First-principles data

DFT (PBEsol) predicts that tristrontium aluminate (Sr3Al2O6) (I4/mmm) has a directionally averaged hole effective mass (harmonic mean) of 1.048 m_e, a Voigt–Reuss–Hill shear modulus of 74.13 GPa, an E_VRH of 187.2 GPa, a C11 of 207.5 GPa and a C12 of 140.3 GPa. HSE06 hybrid DFT gives TaPdCu (P-6m2) a calculated VBM–CBM gap of 0.00 eV. r2SCAN meta-GGA predicts that FeCd2 (Cmcm) (fixed FeZn2 cell) has a mean nearest-neighbor separation of 2.542 angstrom and a ⟨d⟩ from the Cd site to its 12 NNs of 2.674 angstrom. DFT (PBEsol) predicts that Ti3GeO8 (Pmmm) has a frequency of the highest optical mode at Γ in the computed cell of 806.5 cm-1. HSE06+D3(BJ) predicts that Sr7CaP4 (R3m) has a density of states within about 0.4 eV of the Fermi energy of 0.412 states/eV per atom, a Voigt–Reuss–Hill shear modulus of 9.99 GPa, an E_VRH of 25.65 GPa, a frequency of the highest optical mode at Γ in the computed cell of 275.9 cm-1, a ΔE_mix vs. R-3m Sr2P and R-3m Ca2P of 1.417 meV per atom and a Poisson's ratio (Hill) of 0.284. DFT (PBEsol) predicts that BaVBiO6 (P312) has a cell volume per atom of 15.5 A^3/atom. MS0 gives Ag3Sb (Pmmn) (biaxially strained by +1.5% in the (010) plane) a cell volume per atom of 19.1 A^3/atom. In the lab, unstrained Ag3Sb (Pmmn) shows a volume of 19.03 Å³/atom (diffraction). HSE06 hybrid DFT predicts that WN (Fm-3m) (remark: doubtful: it includes the strain energy of another functional's geometry) has a ΔE relative to the WC-type structure of 467.4 meV per atom.